AgP2VSe6 (C2), freestanding sheet, 2 layers thick by rev-vdW-DF2 -> net magnetic moment 0.20 μB per atom
Ti3VSi8 (C222), Hf_Ti (site 2 of 2), 1 out of 6 by DFT (PBEsol) -> density of states within about 0.4 eV of the Fermi level 0.306 states/eV per atom
Li9Al4 (P-1) by r2SCAN meta-GGA -> density of states within about 0.4 eV of the Fermi level 0.239 states/eV per atom
In (indium metal) (Cmce), (001) surface, slab thickness = 7.6 Å by DFT-LDA (remark: doubtful) -> density of states within about 0.2 eV of the Fermi level 0.447 states/eV per atom
fluorite-type cobalt disilicide (111) surface, slab thickness = 6.1 Å by DFT (PBE) -> density of states within about 0.2 eV of the Fermi level 0.574 states/eV per atom
Zn4S2SeTe (R3m) by DFT (PBE) -> lattice constant a 4.036 Å, lattice constant c 39.57 Å
3C-gallium monophosphide by PET-MAD-S 1.6 (machine-learned potential) -> volume 20.2 Å³ per atom [measured: volume = 20.24 Å³/atom (diffraction)]
Ba2TiNbO6 (P4/mmm) by SevenNet-0 (machine-learned potential) -> formation energy -2.97 eV per atom
ordered W0.25Mo0.75Te2 (P-6m2), Mo_Te^{×} (site 4 of 4), relative to the pure elements, supercell of 36 atoms by optB86b-vdW (remark: doubtful: it includes the strain energy of another functional's geometry) -> formation energy 4.17 eV
Ru2Al3 (I4/mmm), Ga_Al (next to 9 Al and 5 Ru), 1 out of 27 by r2SCAN+D3(BJ) -> substitution energy 0.60 eV
In2GaPAs2 (Imm2), (010) surface, 6.2 Å film by PBE+D3 (remark: doubtful: it includes the strain energy of another functional's geometry) -> surface energy 0.77 J/m²
PbMgSSe (R3m) by DFT (PBEsol) -> lattice constant a 3.983 Å, lattice constant c 20.00 Å
IrPd2NiGe2 (P-4m2) by DFT (PBE) (remark: doubtful: it includes the strain energy of another functional's geometry) -> formation energy -0.32 eV per atom
rhombohedral boron nitride, freestanding sheet, layer number N = 1 by DFT-LDA -> electron affinity 1.47 eV [measured: BN (cubic, F-43m): electron affinity = -0.3 eV]
Ru3Pt (P-6m2), Ag_Ru (site 3 of 4), 4.17% Ag doping, -1% biaxial strain in the (0001) plane by DFT (PBE) -> density of states within about 0.4 eV of the Fermi level 1.078 states/eV per atom
zinc-blende GaSb (F-43m), (110) surface, 8.6 Å film by DFT-LDA -> surface energy 0.66 J/m²